First-principles data

monoclinic ordered Sc0.5In0.5N (No. 12), (001) biaxial strain, ε = +1.6%; PBEsol; cell parameter a: 21.56 Å; lattice parameter b: 3.280 Å; unit-cell edge length c: 5.542 Å; D_calc: 6.396 g cm⁻³; nearest-neighbor distance averaged over all atoms: 2.279 Å; smallest first-neighbour distance of scandium: 2.245 Å
rhombohedral LiInTe2 (No. 160); rev-vdW-DF2 (remark: without LO-TO splitting); highest optical phonon frequency at Γ: 371 cm-1
cubic Ge3N4 (No. 220); PW91; structural energy difference relative to the P63/m form: 56.00 meV/atom
rhombohedral ordered Al0.5In0.5N (No. 160), (0001) biaxial strain, ε = +1%; PET-OMAD-S (machine-learned potential); E_strained − E_unstrained: 2.478 meV/atom; average of the two in-plane principal stresses (tension taken as positive): 3.061 GPa
FePTe3, 2D slab, in-plane uniaxial ε = +2%, ⊥ shortest lattice translation; LDA; electron affinity (EA): 4.91 eV
CsCl-type TaRu; PBE; electronic density of states near the Fermi level (within about 0.2 eV): 1.491 states/eV per atom; average vF: 3.483 10⁵ m/s
zinc-blende MgSe (F-43m); GW (G0W0 from PBE); calculated energy band gap: 4.14 eV; vs measured: band gap 4.05 eV (zinc blende, 300 K)
triclinic SiPCl (No. 1), +1.6% strain along [001], no Poisson relaxation; PBE+D3(BJ) (remark: doubtful: it relaxed to a cell whose proportions differ from the given one's by over 8%); calculated lowest direct band-gap energy E_dir: 0.747 eV
rhombohedral SrSn2As2 (No. 166), (0001) biaxial strain, ε = -0.8%; revPBE+D3(BJ); volume per atom: 26.5 Å³/atom; vs measured: unstrained SrSn2As2 (R-3m): volume 27.27 Å³/atom (diffraction)
L12 CuNi3, under 4 GPa; PBEsol (remark: doubtful); electronic density of states near the Fermi level (within about 0.2 eV): 1.153 states/eV per atom; spin polarisation in the vicinity of the Fermi level: -53.91 %
InBNP (P3m1), -2.4% biaxial strain in the (0001) plane; SCAN; volume per atom: 13.2 Å³/atom
Ag; SevenNet-l3i5 (machine-learned potential); shear modulus (VRH average): 21.60 GPa; E_Hill: 60.15 GPa; isotropic Poisson ratio (VRH): 0.393; aggregate compressional wave velocity VP: 3.508 km/s; speed of sound (shear waves, polycrystal): 1.476 km/s; Debye temperature ΘD from the average sound velocity: 189.4 K; vs measured: shear modulus 27 GPa (approximate), Young's modulus 83 GPa (polycrystal, annealed, commercial purity), Poisson's ratio 0.37 (polycrystal, 295 K), longitudinal speed of sound 3.6 km/s (approximate), transverse speed of sound 1610 m/s (298 K), Debye temperature 220 K (fcc)